Computed values

At the HSE06+D3 level, In₄Se₅S₃ (Cm, no. 8) (Cm-ordered, unlike-pair fraction 40%) shows a V/N of 25.3 Å3/atom.
Measurements on LiYO2 (P21/c) find a volume of 12.87 Å³/atom (diffraction). At the r²SCAN level, LiYO₂ (P4/nmm, no. 129) shows a V/N of 12.3 Å3/atom.
Experiment gives C20H16Br2 (P-1) at ambient pressure a volume of 10.60 Å³/atom (133 K, diffraction). At the r²SCAN+D4 level, C₂₀H₁₆Br₂ (P-1, no. 2) (P = 6 GPa) (remark: doubtful: the cell isn't fully relaxed) shows a V/N of 8.2 Å3/atom.
At the vdW-DF3-opt2 level, BaN6 (P21/m) shows a V/N of 16.0 Å3/atom.
At the Stillinger-Weber (force field) level, Cd4ZnSTeSe3 (C2) shows a V/N of 27.2 Å3/atom.
Experimentally, TaTe2 (C2/m) at ambient pressure has a volume of 26.32 Å³/atom (diffraction). At the LDA level, TaTe₂ (R3m, no. 160) (P = 6 GPa) shows a V/N of 22.7 Å3/atom.
According to r²SCAN, GaAl3N2P2 (P3m1) (+0.75% biaxial strain in the (11-20) plane) has a V/N of 15.5 Å3/atom.
Measurements on C10H8 (P21/c) find a volume of 9.50 Å³/atom (80 K, diffraction). At the rVV10 level, naphthalene (C₁₀H₈) shows a V/N of 9.2 Å3/atom.
At the PBEsol level, Co₂Pt₂Rh₃ (R3m, no. 160) shows a V/N of 13.3 Å3/atom.
According to WC, NaBaCoH6 (F-43m) has a V/N of 11.8 Å3/atom.
According to HSE06, Ti₁₅Al₆Bi₂As (Fmmm, no. 69) has a V/N of 16.7 Å3/atom.
At the r²SCAN level, NpH₃ (P-3m1, no. 164) (ε_biax = +3.6% in the (0001) plane) shows a V/N of 10.6 Å3/atom.
At the PBEsol level, CsNaBi₂Ti₄O₁₂ (Amm2, no. 38) (ε_biax = -1% in the (001) plane) shows a V/N of 13.6 Å3/atom.
According to r²SCAN, MgPd₃ (Pmmn, no. 59) (P = 6 GPa) has a V/N of 14.7 Å3/atom.
At the HSE06 level, Y₂Ni₃SnGe₄ (P-4m2, no. 115) shows a V/N of 17.1 Å3/atom.
According to PBEsol, NaNbTe₂ (P-6m2, no. 187) has a V/N of 24.7 Å3/atom.
According to PBEsol, Mg₃Au₂Zn (Cmmm, no. 65) has a V/N of 17.2 Å3/atom.
According to PET-OMAD-S (machine-learned potential), Rb₂SrCdSb₂ (P-4m2, no. 115) has a V/N of 37.5 Å3/atom.
According to PBEsol, MnCo (P4/mmm, no. 123) (remark: not the ground state) has a V/N of 10.1 Å3/atom.
According to PET-OMat-S (machine-learned potential), GaAlNSb (Pmc2₁, no. 26) has a V/N of 18.8 Å3/atom.
At the PBEsol level, Ti₅Ge₂Si₃ (P2/m, no. 10) shows a V/N of 14.6 Å3/atom.
According to r²SCAN, Mn₂PtIn₃ (P4/mmm, no. 123) has a V/N of 18.2 Å3/atom.
According to PET-OMAD-S (machine-learned potential), Be₄Zn₂Se₅Te (P3m1, no. 156) (ε_biax = +1% in the (0001) plane) has a V/N of 19.9 Å3/atom.
In the lab, UCu2Si2 (I4/mmm) shows a volume of 15.75 Å³/atom (diffraction). At the PBEsol level, UCu₂Si₂ (I4/mmm, no. 139) shows a V/N of 15.1 Å3/atom.